InGaTeO6 (P42nm, tetragonal) by HSE06+D3 → volume 11 Å³ per atom
Ca2La3H13 (C2/m, monoclinic) by DFT-r2SCAN → volume 12 Å³ per atom
LaB2N3 (P6/mmm, hexagonal) by HSE06+D3 → volume 15 Å³ per atom
Pd6B (P2/c, monoclinic) by DFT-r2SCAN → volume 14 Å³ per atom
LuPt (Cmcm, orthorhombic) by DFT-PBE → volume 21 Å³ per atom
K2Ge2O3 (I213, cubic) by DFT-r2SCAN → volume 18 Å³ per atom
CaCuSb (P63/mmc, hexagonal) by r²SCAN+rVV10 → volume 23 Å³ per atom [experiment: volume 23.29 Å³/atom (diffraction)]
ThSnF8 (Pm, monoclinic) by r²SCAN+rVV10 → volume 16 Å³ per atom
Pd2B (Pnnm, orthorhombic) by DFT-r2SCAN → volume 13 Å³ per atom [experiment: volume 12.47 Å³/atom (diffraction)]
Tm(SeO3)Cl (Pnma, orthorhombic) by DFT-r2SCAN → volume 18 Å³ per atom
CsNaPd4P4 (P4/mmm) by DFT-r2SCAN → volume 20 Å³ per atom
ThRu2P2 (I4/mmm, tetragonal) by DFT-r2SCAN → volume 17 Å³ per atom